crystal	space group	case	functional	result	experiment
zincblende magnesium monosulfide	-	carriers: both	a model fitted to full electron-phonon transport (PBEsol, on bands fitted to HSE06's)	optimal orientation-averaged n-type S²σ from a model fitted to full e-ph matrix elements 3.4 μW/(cm K²)	-
BeGeAs2	I-42d	-	Boltzmann equation in r²SCAN	relative coherence contribution to the lattice thermal conductivity at 300 K (BTE, r2SCAN) 0.00 %; ratio of maximum to minimum directional lattice thermal conductivity at 300 K from the Boltzmann transport equation with the r2SCAN functional 1.02; lattice thermal conductivity along the least conductive direction at 300 K (BTE, r2SCAN) 45.25 W/(m K); mean fractional phonon linewidth ⟨Γ/ω⟩ at T = 300 K from r²SCAN 0.2 %; lattice thermal conductivity (κ$_{xx}$ + κ$_{yy}$ + κ$_{zz}$)/3 at 300 K in r2SCAN 45.99 W/(m K)	-
eta-Zr$_{4}$Pd$_{2}$O	-	-	r2SCAN	volume per atom 17.4 Å3/atom	volume = 17.24 Å³/atom (diffraction)
rhombohedral Li-Cu-Ga compound Li$_{4}$CuGa$_{3}$	#160	spin-orbit: if heavy	isotropic Eliashberg theory in r²SCAN	isotropic Migdal–Eliashberg critical temperature 0.2 K	-
monoclinic AgBi$_{2}$Se$_{3}$Cl	#12	-	r²SCAN+rVV10	calculated VBM–CBM gap 0.54 eV	-
NaCl-type ZrSe	-	-	r2SCAN	compression modulus 117 GPa	-
hexagonal zirconium chromium arsenide (ZrCrAs$_{2}$)	#186	-	r2SCAN	site magnetic moment (max.) 2.95 Bohr magnetons; μ$_{0M}$ 0.00 T; magnitude of the spin polarization at the Fermi level 0.00 %; energy gain of the FM state over the most stable alternative spin configuration -49 meV per magnetic atom	-
trigonal CaSiTeO$_{6}$	#149	-	r2SCAN	density 4.55 g/cm^3; energy above the convex hull of competing phases 10 meV per atom; cohesive energy E$_{c}$ 5.20 eV atom⁻¹	-
monoclinic silver antimony disulfide	#15	-	DD-RSH-CAM with spin-orbit coupling	calculated E$_{g}$^dir − E$_{g}$ (DD-RSH-CAM) 0.19 eV	-
tetragonal Be$_{2}$GeSiP$_{4}$	#82	(110) facet	r2SCAN	surface energy σ 1.17 J m-2	-
IrZnSr₂O₆	I4/m, no. 87	-	r2SCAN	net magnetization 0.00 μB/atom	-
tetragonal Cu$_{2}$MgGeSe$_{4}$	#121	-	HSE06	calculated VBM–CBM gap 1.26 eV	-